Crystal; Space group; System; Functional; Remark; Result; experiment
SnHfNb2S8; P3m1; neutral S monovacancy (site 2 of 8), 48-atom cell, chemical potentials of the pure elements; SevenNet-0 (machine-learned potential); doubtful: it includes the strain energy of another functional's geometry; formation enthalpy 2.77 eV; -
Ru3IrNi2Al6; P4mm; neutral antisite Al on the Ni sublattice (site 2 of 2), supercell of 24 atoms; PBEsol; -; "average outward displacement of the defect's nearest neighbors 0.115 Å; greatest distance moved by any host atom 0.146 Å"; -
RuCuAl4; P4/mmm; (101)-oriented surface, film 13.4 angstroms in thickness; PBEsol; -; "mean nearest-neighbour distance 2.450 Å; slab thickness d between the centres of the outermost atoms 11.03 Å; shortest interatomic distance 2.400 Å"; -
Pb3Cd3Se2STe3; Cm; -; PBE; doubtful: the gap is so narrow that the bands may be inverted; CBM effective mass 0.18 m_e; -
CoAl2; P-3m1; (11-20) surface, 4.1 Å film; PBEsol; -; surface energy per unit area 1.76 J/m^2; -
In6Ga2Se5S3; -; isolated sheet; HSE03; -; electron affinity 4.24 eV; -
zirconium diselenide; P63/mmc; isolated sheet, 2-layer slab; PBE+D3(BJ); -; theoretical smallest direct gap 0.947 eV; bulk ZrSe2 (P-3m1): smallest direct gap 1.61 eV
rock salt aluminum nitride; -; (110)-oriented surface, film 4.3 angstroms in thickness; PBE+D3(BJ); -; electron work function 4.30 eV; AlN (P63mc): work function 4.7 eV
Hf2ZrTiO8; I-4; neutral Ti vacancy, 48-atom cell; PW91; -; "theoretical widest band gap in the vicinity of the Fermi level 2.438 eV; theoretical HOMO-LUMO gap 0.241 eV"; -
TiNbRu2; P4/mmm; Ag dopant on a Ti site, 12.5% Ag doping, +1% biaxial strain in the (001) plane; PBE+rVV10L; doubtful; electronic density of states near the Fermi level (within about 0.4 eV) 0.675 states/eV per atom; -
GeCSi10; Cm; -; PBE; -; formation energy 0.14 eV per atom; -
Hf3Se5S; -; isolated sheet; HSE06; -; ionization potential 6.09 eV; -